Calculations on monoclinic YNbO<sub>4</sub> (P2<sub>1</sub>/c) (ε<sub>biax</sub> = -1% in the (100) plane) with DFT (LDA) yield a hole effective mass m<sub>h</sub>* harmonically averaged over directions of 3.637 m0, an elastic strain energy of 2.460 meV atom⁻¹ and an average in-plane normal stress (+ tensile, − compressive) of -3.085 GPa.
Calculations on monoclinic HfZrO<sub>4</sub> (P2<sub>1</sub>/c) (+1.12% [001]/[010] shear strain) with DFT (LDA) (remark: doubtful) yield an electron band mass of 0.74 m0.
Calculations on rhombohedral NaLiClI (R3m) (P = 2 GPa) with HSE06@PBE yield a computed minimum direct energy gap of 4.243 eV.
With optB88-vdW, we obtain for monoclinic PtSSe (C2/m) (ε<sub>biax</sub> = +3% in the (010) plane) an elastic strain energy of 11.70 meV atom⁻¹ and an average in-plane normal stress (+ tensile, − compressive) of 2.926 GPa.
Calculations on PdPt3Si4 (Amm2) (+2% uniaxial strain along [010]) with MACE-MPA-0 (machine-learned potential) yield an atomic volume of 14.4 Å³ per atom.
Calculations on Mg2CdSn2S5 (I4/mmm) with vdW-DF-cx yield an enthalpy of formation of -1.01 eV atom⁻¹.
Calculations on rhombohedral In<sub>4</sub>AlP<sub>5</sub> (R3m) with MACE-MPA-0 (machine-learned potential) yield an enthalpy of formation of -0.29 eV atom⁻¹.
With DFT-PBE, we obtain for trigonal HgPbSSe (P3m1) an enthalpy of formation of -0.28 eV atom⁻¹.
As measured, TiO2 (phase not stated) has a band gap of 3.2 eV (bulk). With HSEsol, we obtain for tetragonal TiO<sub>2</sub> (P4<sub>2</sub>/nmc) a computed E<sub>g</sub> of 3.92 eV.
Calculations on monoclinic GeSi<sub>2</sub>N<sub>4</sub> (P2<sub>1</sub>/m) (+1% uniaxial strain parallel to [010]) with GFN1-xTB (tight binding) yield an electron band mass of 0.99 m0.
With DFT-PBE, we obtain for an atomically thin sheet of Bi<sub>2</sub>Sb<sub>2</sub>STe<sub>5</sub> an enthalpy of formation of -0.18 eV atom⁻¹.
Calculations on tetragonal SrZrO<sub>3</sub> (-1.6% uniaxial strain parallel to [001]) with rigid-ion Morse (force field) yield an elastic strain energy of 4.472 meV atom⁻¹ and a uniaxial stress (tension positive) of -6.551 GPa.
Experimentally, unstrained GaP (F-43m) has a volume of 20.24 Å³/atom (diffraction). Calculations on 2H-GaP (ε<sub>biax</sub> = -1.5% in the (0001) plane) with PBE+D4 yield an atomic volume of 19.5 Å³ per atom.
With DFT (LDA), we obtain for tetragonal B<sub>2</sub>AsSb (P-4m2) (ε<sub>biax</sub> = -2% in the (001) plane) a wavenumber of the lowest-lying optical phonon at the Brillouin zone centre (negative if imaginary) of 153.7 1/cm.
Calculations on HfTi7Si8 (Pm) with DFT-PBEsol yield a near-Fermi-level density of states (DOS, window half-width ≈ 0.4 eV) of 0.398 states/eV per atom.
Calculations on monoclinic CdSnO<sub>3</sub> (C2/m) ((001) in-plane biaxial strain of -3%, no out-of-plane cell relaxation) with DFT-PBE yield an elastic strain energy of 20.42 meV atom⁻¹ and an average in-plane normal stress (+ tensile, − compressive) of -7.763 GPa.
With DFT-PBEsol, we obtain for trigonal NaSbTe<sub>2</sub> (P3m1) a hole effective mass m<sub>h</sub>* harmonically averaged over directions of 0.128 m0, an elastic stiffness constant C<sub>11</sub> of 34.73 GPa, an elastic stiffness constant C<sub>12</sub> of 37.35 GPa, an elastic stiffness constant C<sub>13</sub> of 4.98 GPa and an elastic stiffness constant C<sub>33</sub> of 23.73 GPa.
With SCAN, we obtain for orthorhombic CrW<sub>2</sub>NbC<sub>4</sub> (Pmm2) an atomic volume of 10.1 Å³ per atom.
With DFT-PBE, we obtain for orthorhombic Mn<sub>3</sub>Ti<sub>2</sub>Si<sub>3</sub> (Ima2) an a of 4.836 Å, a lattice constant b of 9.156 Å and a c-axis lattice parameter of 9.442 Å.
Calculations on MgZnTe2 (P-4m2) with DFT-PBE yield a wavenumber of the lowest-lying optical phonon at the Brillouin zone centre (negative if imaginary) of 51.72 1/cm.
Calculations on B6AlSb7 (Cm) with DFT-PBE yield a shortest Sb–X distance (X in the first shell) of 2.291 Å and a first-shell Sb bond distance (max.) of 2.603 Å.
Calculations on trigonal FeNi<sub>5</sub> (P-3m1) with DFT-PBE yield an a of 2.495 Å, a c-axis lattice parameter of 12.26 Å, a D<sub>calc</sub> of 8.775 g/cm3 and a mean nearest-neighbor separation of 2.490 Å.
With DFT-PBE, we obtain for monoclinic Si<sub>8</sub>C<sub>7</sub>Ge (Pm) an atomic volume of 11.6 Å³ per atom.
With DFT (LDA), we obtain for B2 CuZn a near-Fermi-level density of states (DOS, window half-width ≈ 0.2 eV) of 0.236 states/eV per atom and an average v<sub>F</sub> of 13.70 10⁵ m/s.
Calculations on PbSnTe2 (R-3m) with DFT (LDA) yield an atomic volume of 31.1 Å³ per atom.
In experiments on SiC (R3m), the volume is 10.35 Å³/atom (diffraction). Calculations on SiC (P3m1) with GFN1-xTB (tight binding) yield an atomic volume of 11.3 Å³ per atom.
Calculations on orthorhombic KAg<sub>2</sub>Cl<sub>3</sub> (Immm) with DFT-PBEsol yield an atomic volume of 23.0 Å³ per atom.
With DFT (r2SCAN), we obtain for tetragonal MgHg<sub>2</sub>Te<sub>3</sub> (I-4m2) a computed E<sub>g</sub> of 0.48 eV.
With PBE+D3(BJ), we obtain for tetragonal LiAgSe (P4/nmm) (ε<sub>biax</sub> = +2% in the (001) plane) an elastic strain energy of 4.021 meV atom⁻¹ and an average in-plane normal stress (+ tensile, − compressive) of 1.651 GPa.
With GFN1-xTB (tight binding), we obtain for Mo3ReS5Se3 (P3m1) (+2.4% uniaxial strain along [11-20]) (remark: doubtful: it relaxed to a cell whose proportions differ from the given one's by over 8%) a near-Fermi-level density of states (DOS, window half-width ≈ 0.4 eV) of 0.291 states/eV per atom, an elastic strain energy of 3.127 meV atom⁻¹ and a uniaxial stress (tension positive) of 2.345 GPa.
With DFT-PBEsol, we obtain for Fe2PtPd (Pmmm) a near-Fermi-level density of states (DOS, window half-width ≈ 0.2 eV) of 0.645 states/eV per atom, an average v<sub>F</sub> of 4.468 10⁵ m/s, a DOS spin polarization near E<sub>F</sub> of -44.76 % and a maximum local spin moment of 2.843 μB.
Calculations on an atomically thin sheet of TaS<sub>2</sub> with DFT (LDA) yield a near-Fermi-level density of states (DOS, window half-width ≈ 0.2 eV) of 0.768 states/eV per atom.